First-principles data

## Sr3Ru2CoO9 (No. 2)
PBE+U results
average volume per atom: 12.8 Å3/atom

## La2RuAlO6 (P4/mmm)
DFT (PBE) results
theoretical density: 7.068 g/cm³
average nearest-neighbour interatomic distance: 2.066 Å
cell length a: 5.542 Å
lattice parameter c: 3.839 Å
average distance from the Ru site to its 6 nearest neighbors: 1.997 Å

## Pb2ZrSnO6 (No. 99)
rSCAN results
E_form: -2.24 eV per atom

## Pb2HfSnO6 (No. 123)
DFT (PBEsol) results
remark: doubtful
hole conductivity effective mass (directional harmonic mean): 0.509 mₑ

## Ca3Hf3Ge2C2 (No. 115)
DFT (PBEsol) results
E_form: -0.29 eV per atom

## copper(I) bromide-IV
PBE+D3(BJ) results
average volume per atom: 20.7 Å3/atom
measured: CuBr (F-43m): volume = 23.03 Å³/atom (diffraction)

## Rb4GaVF12 (No. 164)
PET-MAD-S 1.6 (machine-learned potential) results
elastic stiffness coefficient c44: 8.61 GPa

## Hg2ZnS3 (No. 5)
HSE06@PBE results
computed minimum direct band gap: 2.500 eV

## FePtPdNi (No. 47)
DFT (PBEsol) results
maximum first-shell bond length around palladium: 2.686 Å

## δ-tungsten mononitride
PBEsol+SOC results
density of electronic states g(E) within roughly 0.2 eV on either side of the Fermi level: 0.513 states/eV per atom
avg. Fermi velocity vF: 6.793 10⁵ m/s

## molybdenum mononitride (MoN) (No. 194)
DFT (PBE) results
density of electronic states g(E) within roughly 0.2 eV on either side of the Fermi level: 0.400 states/eV per atom

## W2Nb3 (No. 69)
PET-OMAD-S (machine-learned potential) results
Voigt–Reuss–Hill shear modulus: 57.46 GPa
polycrystalline Young's modulus (Hill): 156.9 GPa
isotropic Poisson ratio (VRH): 0.365
aggregate compressional wave velocity VP: 4.596 km s⁻¹
speed of sound (shear waves, polycrystal): 2.117 km s⁻¹
Debye temperature from elastic constants: 277.6 K

## TaSiC2 (No. 156), P3m1 configuration, 25% heteroatomic pairs
DFT (PBE) results
remark: doubtful: it includes the strain energy of another functional's geometry
total energy with respect to the P63mc-ordered phase: -91.50 meV atom⁻¹

## Al6PAs5 (No. 6), -1.5% isotropic strain within the (001) plane
GFN1-xTB (tight binding) results
elastic strain energy: 4.245 meV atom⁻¹
average in-plane stress (σxx + σyy)/2 (tensile > 0): -2.145 GPa

## Hf2SSe3 (P3m1), -0.5% biaxial strain in the (0001) plane
MACE-MPA-0+D3(BJ) (machine-learned potential) results
average volume per atom: 23.1 Å3/atom

## SrZrGaSb (No. 38), ε_[100] = +2%, uniaxial
DFT (PBE) results
remark: doubtful
elastic strain energy: 1.247 meV atom⁻¹
stress along the uniaxial loading direction (positive for tension): -0.557 GPa